Simulation summary

the Ba₃Al₂Si₂(010) surface [Immm] (5.1 Å slab) was studied in GGA-PBE, where its E_vac − E_F equals 2.2 eV. the HfTi₄N₅(001) surface [I4/m] (4.3 Å slab) was studied in GGA-PBEsol, where its E_vac − E_F equals 2.4 eV. the B2 AuMg(110) surface [Pm-3m] (4.6 Å slab) was studied in GGA-PBEsol, where its E_vac − E_F equals 3.9 eV. Within r2SCAN+SOC, a (110) film of PdAu (~10 Å thick ({100} of the parent cubic lattice)) is found to have an E_vac − E_F of 5.3 eV. Within GGA-PBEsol, the YPtSb(110) surface [F-43m] (11.5 Å slab) is found to have an E_vac − E_F of 3.7 eV. The (101) surface of Zr2Ni [I4/mcm] (8.0 Å film) was studied in GGA-PBE, where its E_vac − E_F equals 3.5 eV. the Mg₅Pb(10-10) surface [P-62m] (9.6 Å slab) was studied in DFT-LDA, where its E_vac − E_F equals 3.6 eV. Within GGA-PBEsol, Nb substituting for V in a sheet of VSe2 (under +1.5% of biaxial strain in its plane, 8.33% Nb) (remark: not the ground state) is found to have an E_vac − E_F of 5.0 eV. Within GGA-PBE, the B2 CoFe(110) surface [Pm-3m] (12.1 Å slab) is found to have an E_vac − E_F of 4.8 eV. the hexagonal Ti₃Sn(0001) surface (7.1 Å slab) was studied in AM05, where its E_vac − E_F equals 3.8 eV. the Nb₂AsP(010) surface [Imm2] (6.9 Å slab) was studied in GGA-PBE, where its E_vac − E_F equals 4.6 eV. A (111) film of Mo (about 13 Å thick, with Au for the outermost Mo) was studied in PW91, where its E_vac − E_F equals 4.8 eV. Within GGA-PBE, the rocksalt ZrC(001) surface (7.1 Å slab) is found to have an E_vac − E_F of 3.8 eV. Experiment gives ZrC (Fm-3m) a work function of 3.5 eV. Within r²SCAN, the PtNi₃Al₄(100) surface [Cmmm] (5.8 Å slab) is found to have an E_vac − E_F of 4.1 eV. Within GGA-PBEsol, I substituting for Se in a sheet of SnSeTe (25% I) (remark: doubtful) is found to have an E_vac − E_F of 5.1 eV. Within GGA-PBE, the HfTiN₂(110) surface [P4/mmm] (4.3 Å slab) is found to have an E_vac − E_F of 2.5 eV. N substituting for C in a sheet of Nb2CS2 (14.3% N) was studied in GGA-PBEsol, where its E_vac − E_F equals 5.6 eV. Within rVV10, a sheet of HfSnSe₂Te₂ [P2/m] (2 layers thick) is found to have an E_vac − E_F of 5.6 eV. the CrSi2-type TaGe₂(0001) surface (6.7 Å slab) was studied in GGA-PBE, where its E_vac − E_F equals 4.3 eV. the WNi(110) surface [P4/mmm] (11.3 Å slab) was studied in DFT-LDA, where its E_vac − E_F equals 4.7 eV. the MnCuCdAl(110) surface [P4mm] (4.0 Å slab) was studied in GGA-PBEsol, where its E_vac − E_F equals 4.4 eV. Within rev-vdW-DF2, the IrCuAl₂(110) surface [Cmme] (6.5 Å slab) is found to have an E_vac − E_F of 5.0 eV. the PtNiGe₂(010) surface [Pmn2₁] (11.2 Å slab) was studied in RPBE, where its E_vac − E_F equals 4.4 eV. The (010) surface of PdNiGe2 [Pmc21] (12.0 Å film) was studied in optB88-vdW, where its E_vac − E_F equals 4.3 eV. The (010) surface of HfZrWN3 [Imm2] (4.5 Å film) was studied in GGA-PBE, where its E_vac − E_F equals 2.8 eV. the Al₂Cu(10-10) surface [P-3m1] (4.9 Å slab) was studied in GGA-PBE, where its E_vac − E_F equals 4.3 eV. Within GGA-PBEsol, the TaNbRu₂(110) surface [P4/mmm] (6.4 Å slab) is found to have an E_vac − E_F of 4.7 eV. Within GGA-PBEsol, the (100) surface of FeB-type TiSi [Pnma] (9.7 Å film) is found to have an E_vac − E_F of 3.0 eV. the TiTaRu₂(110) surface [P4/mmm] (8.7 Å slab) was studied in GGA-PBEsol, where its E_vac − E_F equals 4.6 eV. Within DFT-LDA, the Ta₂CSe(010) surface [Imm2] (4.8 Å slab) is found to have an E_vac − E_F of 4.9 eV. the RuIr(110) surface [P4/mmm] (7.7 Å slab) was studied in GGA-PBEsol, where its E_vac − E_F equals 5.5 eV. the TiPdSi₂(010) surface [Pmc2₁] (14.3 Å slab) was studied in optB88-vdW, where its E_vac − E_F equals 4.8 eV.